{"formula": "Ir2 Pd1 Ti3", "sg": "P4/mmm", "xc": "SevenNet-0 (machine-learned potential)", "mean atomic volume [Å^3/atom]": 15.5}
{"formula": "In1 P1", "case": "under biaxial strain of -1.5% in the (110) plane", "experiment": "unstrained In1 P1 (F-43m): volume 25.41 Å³/atom (diffraction)", "xc": "DFT-LDA", "mean atomic volume [Å^3/atom]": 24.6}
{"formula": "Ag1 K1 O4 Zn3", "sg": "Cm", "case": "under biaxial strain of +0.8% in the (010) plane", "xc": "HSE06 hybrid DFT", "mean atomic volume [Å^3/atom]": 13.9}
{"formula": "Fe1 In1 La2 O6", "sg": "R3̄", "xc": "SevenNet-0+D3(BJ) (machine-learned potential)", "remark": "not the ground state", "mean atomic volume [Å^3/atom]": 13.2}
{"formula": "ordered InP₀.₆Sb₀.₄", "sg": "R3m", "xc": "HISS", "mean atomic volume [Å^3/atom]": 28.6}
{"formula": "double perovskite Ba₂ZnWO₆", "experiment": "volume 13.37 Å³/atom (diffraction)", "xc": "HSE06 hybrid DFT", "mean atomic volume [Å^3/atom]": 13.4}
{"formula": "Ru2Rh", "sg": "I4/mmm", "xc": "HISS", "mean atomic volume [Å^3/atom]": 13.2}
{"formula": "ordered PtSe₀.₇₅S₀.₂₅", "sg": "I4̄2m", "xc": "DFT (PBEsol)", "mean atomic volume [Å^3/atom]": 20.5}
{"formula": "MgCdO2", "sg": "R-3m", "xc": "mBEEF", "mean atomic volume [Å^3/atom]": 11.3}
{"formula": "MgLa2TlN", "sg": "P4/mmm", "xc": "HSE06 hybrid DFT", "mean atomic volume [Å^3/atom]": 23.9}
{"formula": "Al3 In1 N3 P1", "sg": "P3m1", "xc": "SevenNet-l3i5 (machine-learned potential)", "mean atomic volume [Å^3/atom]": 13.8}
{"formula": "La2 O6 Sr1 Ti1", "sg": "C2/m", "xc": "MACE-MPA-0+D3(BJ) (machine-learned potential)", "mean atomic volume [Å^3/atom]": 14.5}